Calculated properties

Formula	Space group	System	Theory	Remark	Result	experimental value
antiferrodistortive strontium titanium oxide	-	-	HSEsol	-	computed E_gap 3.27 eV	band gap 3.26 eV (perovskite, single crystal, 3 K, optical absorption)
AgCu2Al	P4mm	-	SevenNet-0 (machine-learned potential)	doubtful: it relaxed to a cell whose proportions differ from the given one's by over 8%; without LO-TO splitting	top zone-centre optical mode 282 cm-1	-
rhombohedral lanthanum aluminum oxide	R-3c, No. 167	P_Al, 12.5% P doping	DD-RSH-CAM+SOC	-	computed largest energy gap near the Fermi level 4.122 eV; computed highest occupied to lowest unoccupied eigenvalue gap 4.122 eV	undoped LaAlO3 (perovskite, R-3c): band gap 5.6 eV
PdFe2Cu2Ni2	P-1, No. 2	-	EAM (force field)	-	volume per atom 12.1 Å³ per atom	-